Within r2SCAN+D3(BJ)-ATM, ordered Sc$_{0.5}$Al$_{0.5}$N (1 1 0) in P4/mmm (6.4 Å film) is found to have an ionization energy of 3.7 eV.

Within PBE+U, ordered Hf$_{0.5}$Ti$_{0.5}$O$_{2}$ (1 0 0) in C2/m (6.1 Å film) is found to have an ionization energy of 5.3 eV.

Within PBE+D3(BJ), the (11-20) surface of In2PAs in P3m1 (10.7 Å film) is found to have an ionization energy of 5.1 eV.

A thin (010)-oriented layer of InGaAlAs$_{3}$ (about 10 Å thick ({100} on the underlying tetragonal axes), with Sb for the outermost As) was studied in HSE06@PBE, where its ionization energy equals 4.7 eV.

Within PBE+D4, the (11-20) surface of HgCd2S2Se in P3m1 (8.4 Å film) is found to have an ionization energy of 5.7 eV.

Within DFT (PBEsol), tetragonal barium iron arsenide (1 0 0) in I4/mmm (3.9 Å film) (remark: doubtful) is found to have an ionization energy of 4.5 eV.

ordered Si$_{0.5}$Ge$_{0.5}$ (0 1 0) in Imm2 (12.9 Å film, hydrogen-capped) was studied in HSE06 hybrid DFT, where its ionization energy equals 4.7 eV.

Within PBE0+D3(BJ), wurtzite silver monobromide (11$\bar{2}$0) (17.4 Å film) is found to have an ionization energy of 7.3 eV. Experiment gives AgBr (Fm-3m) an ionisation energy of 6 eV (p-type).

A sheet of Hf4ZrSe10 in C2/m (2 layers) was studied in r2SCAN meta-GGA, where its ionization energy equals 5.9 eV.

Within PBE+D3(BJ), B1 barium monosulfide (1 1 0) (15.7 Å film) is found to have an ionization energy of 3.8 eV. As measured, BaS (cubic, Fm-3m) has an ionisation energy of 4.9 eV (298 K, photoelectric threshold).

Within DFT (PBEsol), an atomically thin sheet of Sn$_{3}$PbO$_{4}$ (remark: doubtful) is found to have an ionization energy of 5.5 eV.

An atomically thin sheet of ordered In$_{0.5}$Ga$_{0.5}$S in R3m (1 layer) was studied in DFT-LDA (remark: doubtful), where its ionization energy equals 6.7 eV.

The (010) surface of In2AlN3 in Imm2 (10.2 Å film) was studied in DFT (PBEsol), where its ionization energy equals 5.2 eV.

Within DFT (PBE), a sheet of InCr3O4Cl4 (remark: doubtful) is found to have an ionization energy of 5.6 eV.

Within DFT (PBEsol), BaCa$_{2}$S$_{3}$ (11$\bar{2}$0) in P$\bar{3}$m1 (6.2 Å film) is found to have an ionization energy of 3.9 eV.

An atomically thin sheet of ZrSnS$_{4}$ in P2/m (1 layer) was studied in optB88-vdW, where its ionization energy equals 6.6 eV.

Within BLYP, rhombohedral tetraaluminium tricarbide (11$\bar{2}$0) in R$\bar{3}$m (8.3 Å film) is found to have an ionization energy of 4.3 eV.

Within PBE+D3, a sheet of CaCdCl4 in C2/m (1 layer) is found to have an ionization energy of 8.0 eV.

Within DFT (PBE), wolframite indium orthoniobate (0 0 1) (10.4 Å film) is found to have an ionization energy of 6.7 eV.

Within r2SCAN meta-GGA, rutile titanium(IV) oxide (1 1 0) (16.2 Å film) is found to have an ionization energy of 7.6 eV. As measured, it has an ionisation energy of 8 eV ((110) face).

alpha-quartz silicon(IV) oxide (0001) (9.1 Å film) was studied in DFT (PBE), where its ionization energy equals 8.3 eV. Experimentally, SiO2 (amorphous) has an ionisation energy of 9.4 eV.

4H-germanium (0001) in P6$_{3}$/mmc (6.7 Å film, hydrogen-capped) was studied in RPBE, where its ionization energy equals 4.5 eV.

Within HSE06 hybrid DFT, Al$_{2}$CS (11$\bar{2}$0) in R3m (5.2 Å film) (remark: doubtful: the step to a band edge, which was taken from another method's bands, may not hold here) is found to have an ionization energy of 4.9 eV.

A (11-20) film of LiSn2As2 (about 8 Å thick, with Zn for the outermost Sn) was studied in DFT (PBEsol), where its ionization energy equals 4.6 eV.